First-principles data

We ran DFT-r2SCAN on CsKGe2Br6 (Pm) and found that its atomic volume is 37 Å^3/atom.
In the lab, ScN (Fm-3m) shows a volume of 11.46 Å³/atom (diffraction). We ran AM05 on B1 scandium nitride and found that its atomic volume is 11 Å^3/atom.